[rev-vdW-DF2] Ba3ZrTi2O9 (Pmm2), sheared by +2.25% between the [010] and [100] axes (remark: doubtful: the cell may not be fully relaxed): theoretical min. direct gap = 2.493 eV
[DFT (LDA)] Na2MgZnAs2 (P-4m2), -1% biaxial strain parallel to (001): theoretical bandgap energy = 0.4 eV
[DFT-PBE] SnSe2 (tin diselenide), 2D slab, isotropic in-plane strain of -1.5%: lowest zone-centre optic mode frequency (negative when imaginary) = 107.5 cm^-1
[DFT-PBEsol] Al3GaSb4 (P-43m): density ρ = 4.560 g/cc, average nearest-neighbor distance = 2.658 Å, unit cell dimension a = 6.147 Å, ⟨d⟩ from the Sb site to its 4 NNs = 2.662 Å
[DFT-PBE] Ni5Hg2GaC2 (P4/mbm): unit cell dimension a = 9.450 Å, length of lattice vector c = 2.746 Å
[DFT-PBE] In2SbAs (I-42m): average volume per atom = 33 Å³/atom
[DFT-PBE] AlB2-type tantalum diboride: average volume per atom = 9 Å³/atom [expt.: volume = 8.93 Å³/atom (diffraction)]
[PET-MAD-S 1.6+D3(BJ) (machine-learned potential)] HfTiCl8 (P2): G_H = 8.18 GPa, Young's modulus (Voigt–Reuss–Hill average) = 20.35 GPa
[DFT-r2SCAN] Ta3WSi8 (C2): average volume per atom = 15 Å³/atom
[SevenNet-0 (machine-learned potential)] rock-salt SrTe (Fm-3m), -1.2% uniaxial strain along [001]: average volume per atom = 38 Å³/atom
[PBE+U] Sr5Mn2InO10 (I4/mmm): net spin moment = 0.4 Bohr magnetons per atom
[rev-vdW-DF2] Na4Au3 (Cmmm), +1% biaxial strain parallel to (001): average DOS within approximately ±0.2 eV of the Fermi level = 0.266 states/eV per atom
[PET-OMAD-S (machine-learned potential)] CaPd2Ge2 (I4/mmm), +3% biaxial strain in the (001) plane: average volume per atom = 19 Å³/atom
[DFT (LDA)] Zn5S3Se2 (R3m), +1.5% biaxial strain parallel to (10-10): energy relative to the unstrained structure = 3.571 meV/atom, direction-averaged in-plane stress σ_ip (positive for tension) = 2.081 GPa
[CHGNet 0.3.0 (machine-learned potential)] MgZnO2 (P3m1), +1% biaxial strain parallel to (0001): energy relative to the unstrained structure = 1.160 meV/atom, direction-averaged in-plane stress σ_ip (positive for tension) = 1.427 GPa
[DFT-PBEsol] cubic gallium phosphide, at p = 3 GPa: unit cell dimension a = 5.377 Å, density ρ = 4.303 g/cc, average nearest-neighbor distance = 2.328 Å, ⟨d⟩ from the P site to its 4 NNs = 2.328 Å [expt.: GaP (F-43m) at ambient pressure: a = 5.45 Å (300 K); GaP (zincblende, F-43m) at ambient pressure: density = 4.13 g/cm³ (300 K)]
[DFT-PBE] Fe3Ga3N4Cl4 (Imm2), +2.4% biaxial strain parallel to (001): net spin moment = 0.8 Bohr magnetons per atom
[WC] MnS (manganese sulfide) (P6_3/mmc), uniaxial [0001] strain of -3.6%: theoretical bandgap energy = 0.0 eV
[SevenNet-l3i5 (machine-learned potential)] Cr2HfCN2 (P3m1) (remark: without LO-TO splitting): top zone-centre optical mode = 649 cm^-1
[PBE+D3(BJ)] WReS4 (R3m), at p = 1.5 GPa: unit cell dimension a = 3.137 Å, length of lattice vector c = 35.40 Å, density ρ = 8.228 g/cc, average nearest-neighbor distance = 2.397 Å, ⟨d⟩ from the W site to its 6 NNs = 2.403 Å
[DFT-PBE] NiCoO2 (R-3m), using the PdCoO2 cell parameters (remark: doubtful): average DOS within approximately ±0.2 eV of the Fermi level = 0.754 states/eV per atom, mean Fermi velocity ⟨v_F⟩ = 1.537 10⁵ m/s, spin polarisation near the Fermi level = -29.56 %
[DFT-PBE] Cr3TiN (R-3m): density ρ = 6.272 g/cc, average nearest-neighbor distance = 2.086 Å, unit cell dimension a = 5.533 Å, length of lattice vector c = 6.525 Å, ⟨d⟩ from the Ti site to its 12 NNs = 2.733 Å
[HSE06@PBE] ZrGeO4 (zirconium germanate) (Cmmm): theoretical bandgap energy = 3.1 eV
[DFT-r2SCAN] face-centered cubic lead, at p = 3 GPa: average DOS within approximately ±0.2 eV of the Fermi level = 0.458 states/eV per atom, mean Fermi velocity ⟨v_F⟩ = 15.40 10⁵ m/s, direction-averaged Drude plasma frequency = 10.02 eV, bulk resistivity × MFP, directional mean = 7.710 10⁻¹⁶ Ω m² [expt.: Pb (Fm-3m) at ambient pressure: plasma energy = 7.36 eV (Drude fit by eye to infrared optical constants)]